DFT results

When ordered W₀.₇₅Mo₀.₂₅O₃ (Pmm2, No. 25) is calculated with PBEsol, the softest optical mode frequency at q = 0 (negative if unstable) is -222.4 cm^-1. We ran LDA on TaW₂N₃ (P6̄m2, No. 187) ((0001) plane strained biaxially by -2%) and found that its density of electronic states g(E) within roughly 0.2 eV on either side of the Fermi level is 0.385 states/eV per atom, its strain energy Es is 19.96 meV atom⁻¹ and its average in-plane normal stress (+ tensile, − compressive) is -16.19 GPa. We ran r2SCAN+rVV10 on ordered Cd₀.₅Zn₀.₅Se (P3m1, No. 156) and found that its theoretical lowest direct bandgap is 1.190 eV. As measured, Cd0.5Zn0.5Se (alloy, F-43m) has a band gap of 2.1 eV (experimental value quoted from Adachi's 2009 compilation). We ran PET-OMat-S (machine-learned potential) on TaW₅N₆ (Pm, No. 6) and found that its B0 is 358 GPa.